A N atom occupying an O lattice site (site 1 of 3) in tetragonal PZT 50/50 [I4mm] (with 16.7% nitrogen) was studied in PBE, where its total magnetization of the cell equals 0.989 Bohr magnetons and its largest local magnetic moment (spin contribution) equals 0.550 Bohr magnetons.

Within r²SCAN, a cubic tin(111) slab [Fm-3m] (13.9 Å thick film) is found to have a near-Fermi-level density of states (DOS, window half-width ≈ 0.2 eV) of 0.483 states/eV per atom.

a monoclinic TiGeSi(001) slab [C2/c] (4.4 Å thick film) was studied in LDA, where its near-Fermi-level density of states (DOS, window half-width ≈ 0.2 eV) equals 0.747 states/eV per atom.

A film, in (010) orientation, of ordered Sr0.5Ca0.5H2 (≈14-Å-thick layer with the outermost H substituted by Br, indices in the ordered crystal's lattice basis) was studied in r²SCAN, where its IP equals 6.09 eV.

monoclinic Ni4PdIrZr2Si8 [Pm] was studied in PBEsol, where its V/N equals 14.0 Å³ per atom.

Within PBEsol, a monoclinic intermetallic RuCo6(100) slab [C2/m] (7.8 Å thick film) is found to have a near-Fermi-level density of states (DOS, window half-width ≈ 0.2 eV) of 1.502 states/eV per atom, a spin polarization P close to the Fermi level of -36.45 % and a largest local magnetic moment (spin contribution) of 1.743 Bohr magnetons.

HfSi4C5 [Imm2] was studied in MACE-MPA-0 (machine-learned potential), where its V/N equals 11.5 Å³ per atom.

Within HSE06, the (110) surface of LiCuH2 [I-42d] (9.0 Å film) is found to have a theoretical minimum direct band gap of 3.185 eV.

A neutral W-on-Si antisite defect (3-fold site) in trigonal tungsten ruthenium silicide (WRuSi) [P31m] (relative to the pure elements, supercell of 27 atoms) was studied in PBEsol, where its E_form equals 2.47 eV.

Within PBE, a (100) slab of tetragonal lead tin selenide (PbSnSe2) [P4/nmm] (4.3 Å thick film) is found to have an IP of 4.73 eV.

a monoclinic GaIn3P2As2(010) slab [Cm] (10.4 Å thick film) was studied in PBEsol, where its electron affinity χ equals 4.18 eV.

Within PBE, a neutral Ge vacancy (next to 3 Ge and 1 Si) in Ge5Si [Cm] (30-atom cell) is found to have an average outward relaxation of the first-neighbor shell around the defect of -0.313 Å and a largest host-atom relaxation distance of 0.418 Å.

Within HSE06@PBE, a tetragonal ordered Sn0.5Si0.5O2(110) slab [I4_1/amd] (4.6 Å thick film) is found to have a theoretical band gap of 3.23 eV.

Within PBE+D3(BJ), neutral O at an interstitial site in 1T-platinum ditelluride (Pt-rich limit, 27-atom supercell) is found to have an E_form of -0.02 eV.

tetragonal barium iron tantalate [P4/mmm] was studied in PBEsol, where its unit-cell edge length a equals 3.990 Å and its c equals 8.335 Å.

Within rSCAN, WN [P63mc] is found to have a near-Fermi-level density of states (DOS, window half-width ≈ 0.4 eV) of 0.657 states/eV per atom.

trigonal AlIn3B2P3Sb3 [P31m] was studied in HSE06@PBE, where its theoretical band gap equals 1.25 eV.

A neutral Au vacancy defect in tetragonal intermetallic NaAu2 [I4_1/amd] (biaxially strained by -0.5% in the (001) plane, cell of 24 atoms) was studied in PBE, where its near-Fermi-level density of states (DOS, window half-width ≈ 0.4 eV) equals 0.272 states/eV per atom.

Within LDA, Ga substituting for Si in Co2FeSi [Fm-3m] (1 in 8) (remark: doubtful) is found to have a near-Fermi-level density of states (DOS, window half-width ≈ 0.4 eV) of 0.866 states/eV per atom and a spin polarization P close to the Fermi level of -47.54 %.

Within HSE06@PBE, zhangpeishanite (BaFCl) is found to have a theoretical band gap of 6.81 eV.

Within RPBE, Sr2TiSnO6 [P4mm] (remark: doubtful: it includes the strain energy of another functional's geometry) is found to have a ΔE_f of -2.42 eV/atom.

Within PBEsol, the (110) surface of MnFe2Si [Fm-3m] (7.8 Å film) (remark: doubtful) is found to have a mean nearest-neighbour distance of 2.357 Å, a z_max − z_min of the slab's atomic positions of 6.036 Å and a minimum interatomic distance of 2.302 Å.

Within HSEsol, a trigonal In3PAs2(11-20) slab [P3m1] (8.5 Å thick film) is found to have a theoretical minimum direct band gap of 1.638 eV. In experiments on bulk In3PAs2 (alloy, F-43m), the band gap is 0.7 eV (0 K, transmission edge and photoluminescence).

A neutral In self-interstitial in niobium indium carbide MAX phase (32 atoms/cell) was studied in PBE, where its largest host-atom relaxation distance equals 0.920 Å.

A Mg atom occupying an Al lattice site in tetragonal ordered In0.5Al0.5P [P-4m2] (on 1 of 8 sublattice sites) was studied in PBE, where its theoretical maximum gap around the Fermi energy equals 1.538 eV and its theoretical energy separation between the highest filled and lowest empty states equals 0.000 eV. When In0.5Al0.5P (alloy, F-43m) is measured, the smallest direct gap is 2.69 eV (film, 5 K).

Within MACE-MPA-0 (machine-learned potential), monoclinic PtFeGeSi [P2_1] is found to have a softest optical mode frequency at q = 0 (negative if unstable) of 66.18 cm-1.

Within PBEsol0, a (11-20) slab of trigonal gold yttrium sulfide (AuYS2) [P3m1] (11.0 Å thick film) is found to have an IP of 4.91 eV.

A neutral Li vacancy defect (next to 6 Li, 3 N and 1 O) in rhombohedral Nb2Li16N8O [R-3] (27 atoms/cell) was studied in PBEsol, where its total magnetization of the cell equals 0.998 Bohr magnetons and its largest local magnetic moment (spin contribution) equals 0.137 Bohr magnetons.

Within PBEsol, ferroelectric LiTaO3 [R3c] (remark: doubtful) is found to have a c of 13.78 Å. As measured, LiTaO3 (R3c) has a = 5.153, c = 13.755 Å (rhombohedral).

F substituting for N (site 2 of 2) in TaNbN [P31m] (1 in 9) was studied in PBEsol, where its near-Fermi-level density of states (DOS, window half-width ≈ 0.4 eV) equals 0.474 states/eV per atom.

The (11-20) surface of TaNbC2 [P-6m2] (7.6 Å film) was studied in PBE, where its vacuum work function equals 3.82 eV.

Within PBE, an α-cristobalite germanium dioxide(100) slab [P4_12_12] (7.5 Å thick film) is found to have an electron affinity χ of 5.14 eV.